First-principles data

BN [Fmm2], 2D form, 5 monolayers by GLLB-SC -> calculated band gap 7.26 eV; vs observed: BN (hexagonal monolayer, P63/mmc): optical gap = 6.1 eV (monolayer, film, 10 K, deep-UV reflectance)
VCoCu [Imm2], (010) surface, 7.0 Å film by r²SCAN+rVV10 -> density of states at the Fermi level 1.227 states/eV per atom
AgAl3 [C2/m], (001) surface plane, 5.0 Å thick by DFT (PBE) -> work function 4.24 eV
Ga2AlAsSb2 [Imm2], (100) surface plane, 6.4 Å thick by PBE+D3(BJ) -> calculated band gap 0.00 eV
MgTe, (001) film, about 12 Å thick, with S for the outermost Te by DFT (PBE) -> electron affinity 3.61 eV
BiTaSe4, 2D form by DFT-LDA -> work function 5.68 eV
NbMoAl10 [R-3], Sn substituting for Al (next to 9 Al and 3 Mo), 1 in 40 by DFT (PBE) -> lattice constant a 5.023 Å, lattice constant c 26.53 Å, mean distance from the doped site to its 12 nearest neighbours 2.905 Å, change in volume per atom 1.083 %
YLuAsBi [R3m], (11-20) surface plane, 8.4 Å thick by PET-OMAD-S (machine-learned potential) -> surface energy 0.99 J/m²
ordered Ta0.5Nb0.5As0.5P0.5 [Imm2] by PET-OMAD-S (machine-learned potential) (remark: without LO-TO splitting) -> highest zone-center phonon 373 cm⁻¹
TiNbVTaO8 [Pm] by DFT (r2SCAN) -> formation energy -3.02 eV per atom
thortveitite-type Mn2V2O7 by r²SCAN+rVV10 -> largest spin moment on one atom 3.972 μB; vs observed: Mn2V2O7 (alpha, triclinic, P-1): ordered moment = 5.19 μB (single crystal, for Mn, 4 K, single-crystal neutron diffraction refinement)
ordered Hf0.5Zr0.5O2 [Pmmn] by DFT (PBE) -> lattice constant a 3.605 Å, lattice constant b 3.606 Å, lattice constant c 10.51 Å
ordered In0.5Al0.5N [R3m], (11-20) surface plane, 5.0 Å thick by HSE06@PBE -> ionization energy 5.69 eV
ZrSiN2O [Cc], (010) surface plane, 11.5 Å thick by hybrid DFT (HSE06) -> calculated smallest direct gap 3.798 eV
TaSnS4 [P2/m], sheet, 1 layer by DFT-LDA -> formation energy -0.75 eV per atom
SnPb3O4, sheet by PW91 -> calculated band gap 2.48 eV